Computed values

Within r2SCAN, Ce2Ni7PRh (space group Amm2) is found to have a cell volume per atom of 14 Å3/atom.

Within r2SCAN+rVV10, ThSe2 (space group Pnma) is found to have a cell volume per atom of 25 Å3/atom. In the lab, it shows a volume of 25.41 Å³/atom (diffraction).

CuGaMg (space group Imma) was studied in r2SCAN, where its cell volume per atom equals 15 Å3/atom.

AgHoPb (space group P63mc) was studied in r2SCAN, where its cell volume per atom equals 24 Å3/atom.

GaNdZn (space group P63mc) was studied in r2SCAN, where its cell volume per atom equals 22 Å3/atom.

Within r2SCAN, In2LaPd (space group Cmcm) is found to have a cell volume per atom of 24 Å3/atom. Experimentally, it has a volume of 23.24 Å³/atom (diffraction).

GeS (space group P63mc) was studied in r2SCAN+D4, where its cell volume per atom equals 21 Å3/atom. In experiments on GeS (Pnma), the volume is 20.48 Å³/atom (diffraction).

Within BEEF-vdW, ScZrCH (space group P3m1) is found to have a cell volume per atom of 13 Å3/atom.

Gd2CI (space group R-3m) was studied in r2SCAN, where its cell volume per atom equals 24 Å3/atom.

Within r2SCAN, F2O4PSb (space group P4/n) is found to have a cell volume per atom of 16 Å3/atom.

LaRu2 (space group P63/mmc) was studied in PBE, where its cell volume per atom equals 19 Å3/atom. Measurements on LaRu2 (Fd-3m) find a volume of 19.49 Å³/atom (diffraction).

Within r2SCAN+rVV10, BaCsI3 (space group Cmcm) is found to have a cell volume per atom of 51 Å3/atom.